Calculated properties

| Compound | Symmetry | Case | measured | Functional | Remark | Result |
|---|---|---|---|---|---|---|
| half-Heusler TiCoSb | F-43m | -1% biaxial strain in the (111) plane | - | PBE | - | energy relative to the unstrained cell 2.636 meV/atom; mean in-plane stress, positive in tension -2.471 GPa |
| HgZnSTe | R3m | - | - | PBE | - | lattice constant a 4.290 Å; lattice constant c 42.46 Å; density 6.265 g/cm³; mean distance to the nearest neighbour 2.534 Å |
| Hf4Zr2NbN7 | C2/m | +3% uniaxial strain along [001], other dimensions held | - | MACE-MPA-0 (machine-learned potential) | - | energy relative to the unstrained cell 12.87 meV/atom; uniaxial stress, positive in tension 11.25 GPa |
| ordered Ge1.5Si1.5N4 | Imm2 | (001) biaxial strain, ε = +2% | - | PBE | - | volume 9.5 Å³ per atom |
| PbSn4 | I-4m2 | - | - | MACE-MPA-0 (machine-learned potential) | - | formation energy 0.08 eV per atom |
| Sn2Ge2SSe3 | Pm | - | - | r2SCAN+rVV10 | - | lattice constant a 4.571 Å; lattice constant b 3.914 Å; lattice constant c 11.16 Å; density 5.421 g/cm³; mean distance to the nearest neighbour 2.581 Å; β of the conventional cell 90.00 ° |
| InS | - | ultrathin sheet | - | HSE06 | - | electron affinity 4.30 eV |
| ordered Sc0.75In0.25N | Pm-3m | - | - | r2SCAN | - | volume 11.7 Å³ per atom |
| Ti3Mo3Al2C4 | P3m1 | - | - | SevenNet-l3i5 (machine-learned potential) | - | formation energy -0.51 eV per atom |
| RuV2NbO8 | C2/m | - | - | vdW-DF-C09 | - | volume 10.3 Å³ per atom |
| InGa3O6 | Cm | +1% biaxial strain in the (010) plane | - | PBEsol | - | longest distance from Ga to its first shell of neighbours 2.172 Å; strain normal to the (010) plane -0.407 % |
| Z-phase NbCrN | - | - | - | PBE | without LO-TO splitting | highest zone-center phonon 559 cm⁻¹ |
| wurtzite HgTe | P6_3mc | - | HgTe (F-43m): volume 34.01 Å³/atom (diffraction) | PET-MAD-S 1.6 (machine-learned potential) | - | volume 35.6 Å³ per atom |
| Li6FePb2 | P-62m | - | - | PBEsol | - | calculated band gap 0.00 eV |
| MgPb | P4/mmm | under biaxial strain of +3.6% in the (001) plane, other dimensions fixed | - | PBE+D3(BJ) | - | calculated band gap 0.00 eV |
| BaPbZr2O6 | Pmm2 | - | - | PBE | - | longest distance from Pb to its first shell of neighbours 2.558 Å |